First-principles data

Formula, Space group, System, Functional, Remark, Result, experiment
PbCd2Se3, P2_1/m, -, DFT-LDA, doubtful: it includes the strain energy of another functional's geometry, formation energy per atom -0.41 eV/atom, -
Mo2VReS8, Imm2, (010) in-plane biaxial strain of -1.2%, r2SCAN+D3(BJ), -, average volume per atom 17.2 A^3/atom, -
NbS, P-6m2, (10-10) in-plane biaxial strain of -1%, HSEsol, -, average volume per atom 14.8 A^3/atom, unstrained NbS (P-6m2): volume = 15.55 Å³/atom (diffraction)
AuAlSiO4, I-4, -, HSEsol, -, average volume per atom 13.3 A^3/atom, -
HfNi2Zn, P4/mmm, -, HSEsol, -, elastic stiffness coefficient c13 130.3 GPa; elastic stiffness coefficient c33 238.5 GPa; elastic stiffness coefficient c44 51.54 GPa; ν (Hill average) 0.340; polycrystalline longitudinal sound velocity 4.641 km/s; shear sound speed (polycrystalline) 2.283 km/s, -
ordered Ga0.2In0.6Al0.2N, R3m, -0.75% [11-20] uniaxial strain, HSE06 hybrid DFT, -, calculated E_g^dir 1.133 eV; elastic strain energy 0.477 meV atom⁻¹; uniaxial stress σ (positive in tension) -1.503 GPa, -
YCo3, R-3m, +2.4% [0001] uniaxial strain, DFT (PBEsol), -, average volume per atom 14.0 A^3/atom, unstrained YCo3 (R-3m): volume = 14.77 Å³/atom (diffraction)
Hf2SnSe6, P-31m, -, PET-OMat-S+D3(BJ) (machine-learned potential), -, average volume per atom 24.9 A^3/atom, -
SrTa2O6, P-31m, +2.4% biaxial strain in the (10-10) plane, r2SCAN meta-GGA, -, average volume per atom 14.9 A^3/atom, unstrained SrTa2O6 (Pnma): volume = 13.12 Å³/atom (diffraction)
Zr3NbAl2C2, P3m1, "+2% biaxial strain parallel to (0001), zero out-of-plane strain", BEEF-vdW, -, electronic density of states near the Fermi level (within about 0.2 eV) 0.394 states/eV per atom; elastic strain energy 12.77 meV atom⁻¹; direction-averaged in-plane stress σ_ip (positive for tension) 5.938 GPa, -
BiNS2F6, Cmmm, +2.25% shear strain between [100] and [010], HSE06+D3, -, mean distance to the closest neighbouring atom 1.840 Å; shortest F–X distance (X in the first shell) 1.989 Å; largest F–ligand distance in the first coordination shell 2.004 Å, -
MoPt2Se6, C2/m, -, HSE06 hybrid DFT, doubtful: it includes the strain energy of another functional's geometry, formation energy per atom -0.41 eV/atom, -